DFT results

Task: estimate the DFT (PBEsol) result for PtS [P4_2/m].
Answer: average volume per atom 17 Å³/atom
In experiments on PtS (P42/mmc), the volume is 18.36 Å³/atom (diffraction).

Task: estimate the vdW-DF3-opt2 result for NiCu2Si [I4/mmm].
Answer: bulk modulus 180 GPa